Computed values

AlTi$_{5}$Y$_{2}$Si$_{2}$ (No. 139) / r2SCAN / mean atomic volume 19.1 A^3/atom
Al$_{3}$ZnAs$_{4}$ (No. 186) / r2SCAN / mean atomic volume 22.8 A^3/atom
MoNa$_{2}$O$_{4}$ (No. 62) / PBEsol / mean atomic volume 15.4 A^3/atom; vs measured: MoNa2O4 (Fd-3m): volume = 13.50 Å³/atom (298 K, diffraction)
NbO$_{2}$I (No. 11) / r²SCAN+D4 / mean atomic volume 19.6 A^3/atom
Rb6Sr3P4S16 (I-4), no spin / r²SCAN+rVV10 / mean atomic volume 28.0 A^3/atom
Ruddlesden-Popper Cd$_{2}$Rb$_{3}$Cl$_{7}$ / r²SCAN+rVV10 / mean atomic volume 29.4 A^3/atom
Au$_{2}$Np (No. 191) / r2SCAN / mean atomic volume 22.5 A^3/atom
Mg$_{4}$O$_{3}$Cl$_{2}$ (No. 164) / r2SCAN / mean atomic volume 13.1 A^3/atom
cubic K$_{3}$Sb / r²SCAN+rVV10 / mean atomic volume 36.8 A^3/atom; vs measured: volume = 38.29 Å³/atom (diffraction)
CdLi$_{2}$Cl$_{4}$ (No. 166) / r²SCAN+rVV10 / mean atomic volume 22.9 A^3/atom
PbTl$_{2}$Se$_{2}$ (No. 164) / HSE06+D3 / mean atomic volume 29.8 A^3/atom
SnCuPdRh (No. 216) / r2SCAN / mean atomic volume 15.0 A^3/atom
LiAlO2 (P63mc) / r2SCAN / mean atomic volume 8.0 A^3/atom; vs measured: LiAlO2 (P41212): volume = 10.43 Å³/atom (345 K, diffraction)
Al$_{3}$Ta$_{2}$Ti$_{3}$ (No. 193) / r2SCAN / mean atomic volume 17.3 A^3/atom
MgPbI$_{4}$ (No. 10) / r²SCAN+rVV10 / mean atomic volume 38.5 A^3/atom
Ga$_{6}$ScDy (No. 225) / BEEF-vdW / mean atomic volume 18.8 A^3/atom